First-principles data

Calculations on TiRu2Sn (space group Fm-3m, No. 225) (on the lattice of ZrRu2Sn) with PBEsol yield an average DOS within approximately ±0.2 eV of the Fermi level of 0.204 states/eV per atom and an average Fermi velocity of 1.874 10⁵ m/s.
Calculations on Ta4NbW (space group C2/m, No. 12) (+1.6% biaxial strain in the (010) plane, other dimensions held) with r2SCAN yield an average DOS within approximately ±0.2 eV of the Fermi level of 1.142 states/eV per atom, an E_strained − E_unstrained of 12.82 meV/atom and a ⟨σ∥⟩ (tension positive) of 6.946 GPa.
Calculations on TaNiSi (space group F-43m, No. 216) (+1% biaxial strain in the (001) plane) with WC yield an average DOS within approximately ±0.2 eV of the Fermi level of 0.749 states/eV per atom and an average Fermi velocity of 3.767 10⁵ m/s.
Calculations on MgLaCd2 (space group R-3m, No. 166) (on the lattice of MgLaAg2) with r2SCAN+SOC yield an average DOS within approximately ±0.2 eV of the Fermi level of 0.511 states/eV per atom and an average Fermi velocity of 5.618 10⁵ m/s.
Calculations on EuP2O4I (space group P4/mmm, No. 123) with PBEsol yield an average DOS within approximately ±0.2 eV of the Fermi level of 0.773 states/eV per atom, a spin polarization near the Fermi level of 84.33 % and a maximum atom-resolved spin moment of 6.263 μB.
With PBEsol+SOC, we obtain for FeAu (space group P4/nmm, No. 129) an average DOS within approximately ±0.2 eV of the Fermi level of 0.725 states/eV per atom, a maximum atom-resolved spin moment of 2.621 μB and a magnitude of the largest atomic orbital magnetic moment of 0.047 μB. As measured, FeAu (P4/mmm) has an ordered moment of 2.5 μB (film, for Fe).
Calculations on Ti2NbGe2Si4 (space group C222) with revTPSS yield an average DOS within approximately ±0.2 eV of the Fermi level of 0.304 states/eV per atom.
Calculations on Sc3Rh2Ag (space group P4/mmm, No. 123) with vdW-DF2 (remark: doubtful) yield an average DOS within approximately ±0.2 eV of the Fermi level of 0.615 states/eV per atom.